DFT-r2SCAN gives BaAg7FeV7F48 (C2/m) a calculated band gap of 0.23 eV. DFT-HSE06 predicts that HLa2O6Ta (P21/c, No. 14) has a net magnetization of 0.00 Bohr magnetons per atom. DFT-r2SCAN gives Ga2InN4Tl (I-42m, No. 121) a volume of 13.8 Å³ per atom. DFT-r2SCAN gives the (100) surface of Ag5Ga4Te9 (C2) (slab: large) a r2SCAN E_ad(COOH) of -0.42 eV, a r2SCAN E_ad(HCOO) of -0.94 eV and a COOH adsorption energy minus HCOO adsorption energy with the r2SCAN meta-GGA functional of 0.52 eV. DFT-r2SCAN predicts that the (100) surface of HfZr2Ni2 (P4/mbm) (no spin) has a vacuum work function of 3.85 eV. DFT-r2SCAN gives AlN8Zr6 (Fm-3m, No. 225) a volume of 12.2 Å³ per atom. DFT-r2SCAN gives a (01-12)-oriented Ga10Ni3Pt2 surface (R-3m, No. 166) (nonmagnetic calculation) a surface energy σ of 1.11 J m-2. DFT-r2SCAN predicts that a (0 0 1)-oriented SnTe3 surface (P4/mmm, No. 123) has a r2SCAN E_ads(H2O, molecular) of -0.29 eV. r2SCAN+rVV10 predicts that I2Pt (Im-3m, No. 229) (nonmagnetic calculation) has an E_form of -0.05 eV/atom. Measurements on I2Pt (phase not stated) find a formation enthalpy of -17.15 kJ/mol (298 K). r2SCAN+rVV10 predicts that Ba2S2SiTe2 (P21/m, No. 11) has an E_form of -1.63 eV/atom. DFT-r2SCAN gives Ag7Hg2 (P-3m1, No. 164) a volume of 18.6 Å³ per atom. DFT-HSE06 gives O5SrTi2 (Pmmn, No. 59) a volume of 13.9 Å³ per atom. In experiments on O5SrTi2 (Cmm2), the volume is 24.65 Å³/atom (diffraction).